First-principles data

When α-Ta2C (P-3m1) (-1.2% biaxial strain in the (0001) plane) is calculated with GGA-PBEsol, the mean atomic volume is 13 A^3/atom. In the lab, unstrained Ta2C (P-3m1) shows a volume of 13.77 Å³/atom (293 K, diffraction).

We ran r²SCAN on hexagonal ReC2 (P63/mmc) and found that its mean atomic volume is 10 A^3/atom.